DFT results

r2SCAN+rVV10 with independent particles and HSE06's gap, at long wavelengths predicts that KTl$_{2}$Ag$_{3}$S$_{3}$ (R$\bar{3}$c, No. 167) (gap: HSE06, wavelength: 2000, thickness: 500) has an independent-particle refractive index in the long-wavelength limit of 2.86 and a Δn(ω→0) in the IPA of 0.197.
r2SCAN+U with independent particles and HSE06's gap, at long wavelengths gives KCr$_{2}$F$_{6}$ (P$\bar{1}$, No. 2) (gap: HSE06, wavelength: 589, thickness: 500) an independent-particle refractive index in the long-wavelength limit of 1.49 and a Δn(ω→0) in the IPA of 0.033.
r2SCAN with independent particles and G0W0's gap, at long wavelengths gives tetragonal inverse spinel Mg$_{2}$SnO$_{4}$ (gap: G0W0, wavelength: 589, thickness: 500) an independent-particle refractive index in the long-wavelength limit of 1.72 and a Δn(ω→0) in the IPA of 0.004.
r2SCAN with independent particles and HSE06's gap, at long wavelengths gives GaAlGe2Te2 (R3m) (gap: HSE06, wavelength: 808, thickness: 500) an independent-particle refractive index in the long-wavelength limit of 3.06 and a Δn(ω→0) in the IPA of 0.221.
PBE with independent particles and HSE06's gap, at long wavelengths predicts that LiNdS$_{2}$ (Pm, No. 6) (gap: HSE06, wavelength: 589, thickness: 500) has an independent-particle refractive index in the long-wavelength limit of 2.49 and a Δn(ω→0) in the IPA of 0.101.
r2SCAN+rVV10 with independent particles and HSE06's gap, at long wavelengths predicts that ZnIn$_{2}$S$_{4}$ (Pc, No. 7) (gap: HSE06, wavelength: 589, thickness: 500) has an independent-particle refractive index in the long-wavelength limit of 2.35 and a Δn(ω→0) in the IPA of 0.025. In the lab, ZnIn2S4 (R3m) shows a refractive index of 2.5 (single crystal, at 480 nm, interference fringes at 10 micrometre wavelength).
r2SCAN with independent particles and HSE06's gap, at long wavelengths predicts that CsKP3 (Fmmm) (gap: HSE06, wavelength: 589, thickness: 500) has an independent-particle refractive index in the long-wavelength limit of 2.47 and a Δn(ω→0) in the IPA of 0.611.
r2SCAN with independent particles and HSE06's gap, at long wavelengths gives Ca2HgTeO6 (P-1) (gap: HSE06, wavelength: 589, thickness: 500) an independent-particle refractive index in the long-wavelength limit of 1.99 and a Δn(ω→0) in the IPA of 0.113.